First-principles data

We ran diffusion Monte Carlo on cohesion (with LDA's fixed nodes) on KLi2Sb (Fm-3m) and found that its atomisation energy per atom calculated with diffusion QMC is 2.31 eV per atom.
When Mn1 Ni1 O6 Sc2 (R3) is calculated with r2SCAN+U, the bulk modulus is 185 GPa.
When Co1 Mn1 (P4/mmm) is calculated with DFT (PBEsol), the net spin moment is 0.0 μB per atom.
We ran hybrid DFT (HSE06) on Li5 O5 Ta1 (C2/m) and found that its calculated band gap is 5.4 eV.
When Ge1 O6 V2 (P-1) is calculated with r2SCAN+U, the volume per atom is 10 Å³ per atom.
We ran HSE06 with spin-orbit coupling on Bi3SbS6 (P21/m) and found that its ΔEg (smallest vertical gap minus band gap, HSE06 with SOC) is 0.03 eV and its Eg(HSE06) − Eg(HSE06+SOC) is 0.42 eV.
When Ba2TeSe2 (I4/mmm) is calculated with diffusion Monte Carlo on cohesion (with LDA's fixed nodes), the atomisation energy per atom calculated with diffusion QMC is 4.07 eV per atom.
When Rb3MnO3 (P21/c) is calculated with r2SCAN+U, the net spin moment is 0.0 μB per atom.
We ran r2SCAN+U on olivine-type CaMnGeO4 and found that its shear modulus G is 46 GPa and its Young's modulus is 120 GPa.
When Ti1 W3 (Immm) is calculated with DFT (r2SCAN), the net spin moment is 0.0 μB per atom.
We ran DFT (r2SCAN) on tetragonal perovskite PbVO3 and found that its formation energy is -2.1 eV per atom.
We ran r2SCAN+DMFT at 600 K with U = 3.1 eV on Mg2 O3 V1 (P-3m1) (u: 3.1, double counting: following, bands: r2scan, kelvin: 600) and found that its spectral weight on magnetic ions normalised to the total at the poorer edge of the DMFT energy gap, assigned 0 if there is no gap or a broad band sets it is 93 %.
When Al1 S4 Se4 Ti4 (F-43m) is calculated with DFT (r2SCAN), the density ρ is 3.96 g/cc, the decomposition energy (negative if stable) is 12 meV atom⁻¹ and the cohesive energy Ec is 4.82 eV per atom.
When Br1 Te1 (C2/m) is calculated with r2SCAN+rVV10, the density ρ is 5.23 g/cc, the decomposition energy (negative if stable) is 7 meV atom⁻¹ and the cohesive energy Ec is 2.25 eV per atom.
We ran G0W0 from r2SCAN (with r2SCAN's spin-orbit coupling added) on Cl8 In1 Li5 (Cmmm) and found that its calculated min. direct gap (G0W0, incl. SOC) is 6.99 eV and its calculated ΔEg (direct minus fundamental, SOC-corrected G0W0) is 0.11 eV.
We ran DFT (r2SCAN) on LiYRuH6 (F-43m) and found that its net spin moment is 0.0 μB per atom.
We ran DFT (r2SCAN) on Co1 Fe6 Ge1 (R-3m) and found that its density ρ is 8.21 g/cc, its decomposition energy (negative if stable) is 20 meV atom⁻¹, its cohesive energy Ec is 4.65 eV per atom and its D(EF) is 0.55 per eV per atom.
When Ba2V2O7 (P-1) is calculated with DFT (r2SCAN), the formation energy is -3.0 eV per atom.
We ran DFT (r2SCAN) on MgHfN2 (I41/amd) and found that its formation energy is -1.7 eV per atom.
We ran PBEsol+DMFT at 600 K, paramagnetic on Li4 Ni5 O10 (P-1) and found that its highest DMFT-calculated instantaneous local moment along the quantization axis is 1.87 μB, its largest long-lived local moment along one axis in paramagnetic DMFT is 1.81 μB and its calculated paramagnetic-phase band gap from dynamical mean-field theory is 0.4 eV.
We ran DFT (r2SCAN) on Ti3Te2 (I4/mmm) and found that its density ρ is 5.79 g/cc, its decomposition energy (negative if stable) is 76 meV atom⁻¹, its cohesive energy Ec is 4.35 eV per atom and its D(EF) is 0.64 per eV per atom.
We ran diffusion Monte Carlo on cohesion (with LDA's fixed nodes, against r2SCAN) on O3 Sb2 (Pccn) and found that its cohesive energy correction ΔE_coh from diffusion quantum Monte Carlo is 0.01 eV per atom.
We ran hybrid DFT (HSE06) on Ag1 Al1 Mg2 Se4 (I-42m) and found that its calculated band gap is 2.9 eV.
When P2Cl4 (P21/c) is calculated with G0W0 from r2SCAN, the calculated minimum direct gap minus fundamental gap from G0W0, excluding exciton binding is 0.00 eV.
As measured, ScBO3 (R-3c) has a bulk modulus of 166 GPa (synchrotron powder XRD in a diamond anvil cell at room temperature) and a volume of 9.93 Å³/atom (diffraction). We ran AFQMC on the volume (with the RPA's size correction) on calcite-type ScBO3 and found that its auxiliary-field QMC bulk modulus B is 166 GPa, its equilibrium volume V0 from auxiliary-field QMC is 9.98 Å³ per atom and its relative change in cell volume on going from DFT to auxiliary-field QMC is -0.4 %.
When Al3 Nd2 Si1 (Pmm2) is calculated with DFT (r2SCAN), the formation energy is -0.6 eV per atom.
When As2 Fe1 K3 O6 (P-3m1) is calculated with hybrid DFT (HSE06) (remark: the magnetic order is undecided), the largest atomic magnetic moment is 4.09 μB, the μ_0M_s is 0.00 T and the FM stabilisation energy against the most favourable competing order is 0.0 meV per magnetic atom.
When Au1 Rb3 Sn4 (Pmmn) is calculated with DFT (r2SCAN), the shear modulus G is 8 GPa and the Young's modulus is 21 GPa.
We ran DFT (r2SCAN) on HfCuGeAs (P4/nmm) and found that its density ρ is 9.89 g/cc, its decomposition energy (negative if stable) is 19 meV atom⁻¹, its cohesive energy Ec is 4.81 eV per atom and its D(EF) is 0.13 per eV per atom.
When Ba2 Fe1 O6 U1 (Fm-3m) is calculated with DFT (r2SCAN), the shear modulus G is 72 GPa and the Young's modulus is 185 GPa.
When Rb2KAlO3 (C2/m) is calculated with r2SCAN+rVV10, the volume per atom is 18 Å³ per atom.
We ran hybrid DFT (HSE06) on half-Heusler NbRuSb (F-43m) and found that its calculated lowest direct bandgap is 2.33 eV.